{"compound": "cadmium dichloride", "space_group": "R-3m", "method": "MACE-MPA-0+D3(BJ) (machine-learned potential)", "formation energy [eV per atom]": -1.29, "observed": "formation enthalpy = -391 kJ/mol (298 K, thermochemical tables)"}
{"compound": "β-HGaO2", "system": "magnesium atom occupying a gallium lattice site (MgGa), 1 in 8", "method": "PBEsol+D3", "remark": "doubtful: it includes the strain energy of another functional's geometry", "substitution energy [eV]": 0.47}
{"compound": "titanium monosilicide", "space_group": "Cmmm", "system": "(100)-oriented surface, 7.2 Å film", "method": "r²SCAN", "surface energy [J/m²]": 1.62}
{"compound": "PdAuCu2Sn2", "space_group": "I4mm", "method": "PET-OMAD-S (machine-learned potential)", "lowest optical phonon at the zone centre (negative if imaginary) [cm⁻¹]": 49.79}
{"compound": "ordered Ge0.5Si4.5C", "space_group": "P1", "method": "rev-vdW-DF2", "density of states within about 0.4 eV of the Fermi level [states/eV per atom]": 0.115}
{"compound": "Ti2GeSi3", "space_group": "C2", "method": "PBE", "lattice constant a [Å]": 4.875, "lattice constant b [Å]": 8.369, "lattice constant c [Å]": 4.956, "density [g/cm³]": 4.761, "mean distance to the nearest neighbour [Å]": 2.570, "β of the conventional cell [°]": 119.4}
{"compound": "MgCdZn2O4", "space_group": "Cm", "method": "MACE-MPA-0 (machine-learned potential)", "shear modulus (Hill average) [GPa]": 30.61, "Young's modulus (Hill average) [GPa]": 83.79}
{"compound": "NbSiC2", "space_group": "Cm", "method": "PBE", "mean distance from Si to its 4 nearest neighbours [Å]": 1.894, "mean distance from Nb to its 4 nearest neighbours [Å]": 2.158}
{"compound": "B33 ZrNi", "space_group": "Cmcm", "system": "(001)-oriented surface, 10.2 Å film", "method": "revPBE", "density of states within about 0.2 eV of the Fermi level [states/eV per atom]": 0.851}
{"compound": "delta′-niobium(III) nitride", "system": "(10-10)-oriented surface, 10.3 Å film", "method": "LDA", "remark": "doubtful: it includes the strain energy of another functional's geometry", "surface energy [J/m²]": 2.93}
{"compound": "B3 aluminium arsenide", "system": "(110)-oriented surface, 10.0 Å film", "method": "r²SCAN", "mean distance to the nearest neighbour [Å]": 2.439, "distance between the film's outermost nuclei [Å]": 8.453, "shortest distance between two atoms [Å]": 2.417}
{"compound": "Ni2CuAl", "space_group": "Pmm2", "system": "(110) surface, 4.2 Å film", "method": "PET-OMat-S (machine-learned potential)", "surface energy [J/m²]": 1.48}
{"compound": "Zn6AsP2Br3", "space_group": "P2", "method": "PBEsol", "mean electron effective mass [electron masses]": 0.41}
{"compound": "Co2NiSi6", "space_group": "P-3m1", "method": "PBEsol", "volume [Å³ per atom]": 12.6}
{"compound": "rutile TiO2", "space_group": "P42/mnm", "method": "revPBE", "volume [Å³ per atom]": 10.9, "observed": "volume = 10.41 Å³/atom (diffraction)"}
{"compound": "D023 zirconium trialuminide", "method": "SCAN", "density of states within about 0.4 eV of the Fermi level [states/eV per atom]": 0.255}
{"compound": "TiTaC2", "space_group": "R-3m", "method": "LDA", "remark": "doubtful: it includes the strain energy of another functional's geometry", "formation energy [eV per atom]": -0.92}
{"compound": "WP2", "space_group": "C2/m", "system": "(100) surface, 3.7 Å film", "method": "PBE", "surface energy [J/m²]": 1.48}
{"compound": "BiSc3SeTe5", "space_group": "Cm", "system": "two-dimensional (2D) nanosheet, 2 layers", "method": "PBE+D3(BJ)", "remark": "doubtful", "electron affinity [eV]": 4.20}
{"compound": "Ge2N2O", "space_group": "Cmc2_1", "system": "(010)-oriented surface, 5.8 Å film", "method": "PBEsol", "mean distance to the nearest neighbour [Å]": 1.776, "distance between the film's outermost nuclei [Å]": 4.339, "shortest distance between two atoms [Å]": 1.744}
{"compound": "SnAu2Ag4In5", "space_group": "Cm", "method": "r²SCAN", "remark": "doubtful: the cell and its end members may not have kept one structure", "energy of mixing from Au3Ag4In5 and Sn3Ag4In5 in the Cm structure [meV/atom]": 31.83}
{"compound": "Li4BaN2", "space_group": "I41/amd", "method": "HSEsol", "calculated smallest direct gap [eV]": 1.882}
{"compound": "CdZn5O6", "space_group": "P3m1", "system": "iron atom occupying a zinc lattice site (FeZn) (site 2 of 5), 1 in 15", "method": "PBE", "lattice constant a [Å]": 3.325, "lattice constant c [Å]": 16.36, "mean distance from the doped site to its 4 nearest neighbours [Å]": 1.972, "change in volume per atom [%]": 0.395}
{"compound": "ZrTi2O", "space_group": "Cmmm", "method": "PBEsol", "density of states within about 0.2 eV of the Fermi level [states/eV per atom]": 0.658, "mean Fermi velocity [10⁵ m/s]": 2.843}